wurtzite zinc sulfide in P6_3mc; Stillinger-Weber (force field); volume: 20 Å³/atom; vs experiment: volume = 19.81 Å³/atom (diffraction)
Ge11Si in P3m1; PET-OMat-S (machine-learned potential); volume: 24 Å³/atom
B1 hafnium carbide; DFT-PBE; volume: 13 Å³/atom
Al2Ga2N3Sb in Pm; MACE-MPA-0 (machine-learned potential); volume: 15 Å³/atom